Calculated properties

When BaZnGa₂Al (space group I4̄m2, No. 119) (-1% strain applied along the [001] axis) is calculated with DFT (r2SCAN), the lattice constant a is 4.466 Å, the lattice constant c is 11.04 Å, the density is 5.571 g/cm³, the mean distance to the nearest neighbour is 2.805 Å, the shortest distance from Al to its first shell of neighbours is 2.654 Å and the longest distance from Al to its first shell of neighbours is 2.654 Å.
When Nb₇Au (space group P4/mmm, No. 123) is calculated with DFT (r2SCAN), the lattice constant a is 6.520 Å, the lattice constant c is 3.370 Å, the density is 9.824 g/cm³, the mean distance to the nearest neighbour is 2.834 Å, the shortest distance from Au to its first shell of neighbours is 2.897 Å and the longest distance from Au to its first shell of neighbours is 3.370 Å.
When Z phase (TaCrN) is calculated with DFT (r2SCAN), the lattice constant a is 2.995 Å, the lattice constant c is 7.376 Å, the density is 12.40 g/cm³, the mean distance to the nearest neighbour is 2.102 Å, the shortest distance from Ta to its first shell of neighbours is 2.148 Å and the longest distance from Ta to its first shell of neighbours is 2.316 Å.
We ran HSE06+D3 on HfRuI6 (space group P-31m) and found that its lattice constant a is 7.359 Å, its lattice constant c is 6.471 Å, its density is 5.696 g/cm³, its mean distance to the nearest neighbour is 2.726 Å, its shortest distance from Ru to its first shell of neighbours is 2.714 Å and its longest distance from Ru to its first shell of neighbours is 2.714 Å.
We ran DFT (r2SCAN) on Sc₂CuAgSe₄ (space group Cm, No. 8) (6 GPa) and found that its lattice constant a is 14.27 Å, its lattice constant b is 3.844 Å, its lattice constant c is 6.580 Å, its density is 5.890 g/cm³, its mean distance to the nearest neighbour is 2.508 Å and its shortest distance from Se to its first shell of neighbours is 2.418 Å.
We ran hybrid DFT (HSE06) on MgY₂F₈ (space group C2/m, No. 12) and found that its lattice constant a is 9.392 Å, its lattice constant b is 7.021 Å, its lattice constant c is 4.595 Å, its density is 4.095 g/cm³, its mean distance to the nearest neighbour is 2.045 Å and its β of the conventional cell is 108.6 °.
Experiment gives Ta (Im-3m) a = 3.303 Å (cubic) and a density of 16600 kg/m³ (at STP). When tantalum (space group Im3̄m, No. 229) is calculated with DFT (r2SCAN), the lattice constant a is 3.307 Å, the density is 16.61 g/cm³, the mean distance to the nearest neighbour is 2.864 Å, the shortest distance from Ta to its first shell of neighbours is 2.864 Å and the longest distance from Ta to its first shell of neighbours is 2.864 Å.
Measurements on Zr2InC (P63/mmc) find a density of 7.1 g/cm³ (theoretical density from lattice parameters). When Zr₂InC (space group Cm, No. 8) is calculated with DFT (r2SCAN), the lattice constant a is 5.812 Å, the lattice constant b is 3.355 Å, the lattice constant c is 7.793 Å, the density is 6.978 g/cm³, the mean distance to the nearest neighbour is 2.519 Å and the mean distance from C to its 6 nearest neighbours is 2.302 Å.
We ran hybrid DFT (HSE06) on Ba3Ca3Bi2SbH3 (space group R32) and found that its lattice constant a is 9.070 Å, its lattice constant c is 14.76 Å, its density is 5.093 g/cm³, its mean distance to the nearest neighbour is 2.734 Å, its shortest distance from Sb to its first shell of neighbours is 2.999 Å and its longest distance from Sb to its first shell of neighbours is 2.999 Å.
We ran DFT (r2SCAN) on Ta₃NbRh₄In₂ (space group Amm2, No. 38) and found that its lattice constant a is 4.454 Å, its lattice constant b is 4.455 Å, its lattice constant c is 17.04 Å, its density is 12.54 g/cm³, its mean distance to the nearest neighbour is 2.710 Å and its shortest distance from Nb to its first shell of neighbours is 2.675 Å.
We ran DFT (r2SCAN) on HfSnO₄ (space group Cmmm, No. 65) (3 GPa) and found that its lattice constant a is 6.732 Å, its lattice constant b is 6.784 Å, its lattice constant c is 3.189 Å, its density is 8.237 g/cm³, its mean distance to the nearest neighbour is 2.061 Å and its shortest distance from Sn to its first shell of neighbours is 2.053 Å.
Experimentally, Zr2CS (P63/mmc) has a = 3.41, c = 12.148 Å (powder XRD) and a density of 6.2 g/cm³. We ran DFT (r2SCAN) on zirconium carbosulfide MAX phase and found that its lattice constant a is 3.427 Å, its lattice constant c is 12.20 Å, its density is 6.063 g/cm³, its mean distance to the nearest neighbour is 2.418 Å, its shortest distance from Zr to its first shell of neighbours is 2.326 Å and its longest distance from Zr to its first shell of neighbours is 2.326 Å.
In experiments on CdS (P63mc), a = 4.137, c = 6.717 Å (wurtzite) and the density is 4.82 g/cm³ (hexagonal, 298 K). When greenockite (cadmium sulfide) is calculated with DFT (r2SCAN), the lattice constant a is 4.164 Å, the lattice constant c is 6.766 Å, the density is 4.722 g/cm³, the mean distance to the nearest neighbour is 2.544 Å and the mean distance from Cd to its 4 nearest neighbours is 2.546 Å.
We ran rVV10 on Ge₅SnS₅Te (space group P3m1, No. 156) ((0001) in-plane biaxial strain of -1.2%) and found that its lattice constant a is 3.795 Å, its lattice constant c is 23.88 Å, its density is 4.291 g/cm³, its mean distance to the nearest neighbour is 2.613 Å, its shortest distance from Sn to its first shell of neighbours is 2.944 Å and its longest distance from Sn to its first shell of neighbours is 2.944 Å.
When Zr₄RuCu (space group Cmmm, No. 65) ((100) in-plane biaxial strain of +1%) is calculated with DFT (r2SCAN), the lattice constant a is 4.582 Å, the lattice constant b is 10.87 Å, the lattice constant c is 4.669 Å, the density is 7.563 g/cm³, the mean distance to the nearest neighbour is 2.826 Å and the shortest distance from Zr to its first shell of neighbours is 2.823 Å.
When unstrained TiPtGe (F-43m) is measured, a = 5.935 Å (powder, diffraction). We ran DFT (r2SCAN) on MgAgAs-type TiPtGe (-1% strain applied along the [111] axis) and found that its lattice constant a is 5.941 Å, its density is 9.997 g/cm³, its mean distance to the nearest neighbour is 2.561 Å, its shortest distance from Ge to its first shell of neighbours is 2.562 Å, its longest distance from Ge to its first shell of neighbours is 2.576 Å and its mean transverse strain is 0.278 %.
When Ba₅La (space group P4/mmm, No. 123) is calculated with DFT (r2SCAN), the lattice constant a is 4.811 Å, the lattice constant c is 15.26 Å, the density is 3.882 g/cm³, the mean distance to the nearest neighbour is 4.200 Å and the mean distance from La to its 8 nearest neighbours is 4.061 Å.
When Sr₄PbS₅ (space group I4/mmm, No. 139) is calculated with DFT (r2SCAN), the lattice constant a is 4.263 Å, the lattice constant c is 30.17 Å, the density is 4.349 g/cm³ and the mean distance to the nearest neighbour is 3.006 Å.
Experimentally, V3B4 (Immm) has a = 2.982, b = 3.06, c = 13.225 Å (295 K, diffraction, on the paper's own axes). Experimentally, unstrained V3B4 (orthorhombic, Immm) has a density of 5.43 g/cm³ (theoretical (X-ray) density). We ran DFT (r2SCAN) on V₃B₄ (space group Immm, No. 71) (+2% strain applied along the [100] axis) and found that its lattice constant a is 3.027 Å, its lattice constant b is 3.011 Å, its lattice constant c is 13.13 Å, its density is 5.441 g/cm³, its mean distance to the nearest neighbour is 1.957 Å and its shortest distance from V to its first shell of neighbours is 2.198 Å.
We ran DFT (r2SCAN) on Sr₂Au₃Ga (space group Pmm2, No. 25) and found that its lattice constant a is 4.038 Å, its lattice constant b is 4.643 Å, its lattice constant c is 8.066 Å, its density is 9.178 g/cm³, its mean distance to the nearest neighbour is 2.846 Å and its mean distance from Ga to its 3 nearest neighbours is 2.574 Å.
When Cd₄Zn₃S₆Se (space group R3m, No. 160) ((0001) in-plane biaxial strain of +1%) is calculated with hybrid DFT (HSE06), the lattice constant a is 4.074 Å, the lattice constant c is 69.56 Å, the density is 4.569 g/cm³, the mean distance to the nearest neighbour is 2.453 Å, the shortest distance from Se to its first shell of neighbours is 2.459 Å and the longest distance from Se to its first shell of neighbours is 2.595 Å.
When CaPtN (space group P4₂/mmc, No. 131) is calculated with DFT (r2SCAN), the lattice constant a is 3.780 Å, the lattice constant c is 7.052 Å, the density is 8.211 g/cm³, the mean distance to the nearest neighbour is 2.122 Å, the shortest distance from N to its first shell of neighbours is 1.890 Å and the longest distance from N to its first shell of neighbours is 1.890 Å.
In the lab, ZnSnO3 (R3c) shows a = 5.262, c = 14.003 Å (powder). We ran DFT (r2SCAN) on LiNbO3-type zinc metastannate (space group R3c, No. 161) and found that its lattice constant a is 5.270 Å, its lattice constant c is 14.02 Å, its density is 6.857 g/cm³ and its mean distance to the nearest neighbour is 2.002 Å.
When La₃Te₂S (space group P3̄m1, No. 164) (6 GPa) is calculated with DFT (r2SCAN), the lattice constant a is 4.284 Å, the lattice constant c is 10.87 Å, the density is 6.765 g/cm³, the mean distance to the nearest neighbour is 3.023 Å, the shortest distance from Te to its first shell of neighbours is 3.148 Å and the longest distance from Te to its first shell of neighbours is 3.167 Å.